{"formula": "MnCoLa2O6", "sg": "#225", "xc": "HSE06", "net magnetic moment μ [μB/atom]": 0.40, "expt.": "MnCoLa2O6 (P21/c): saturation moment per atom = 0.568 μB (powder, 5 K, vibrating-sample magnetometry at 5 T)"}
{"formula": "YScAlN3", "sg": "P3m1", "xc": "r²SCAN", "conduction-band effective mass [m₀]": 0.31}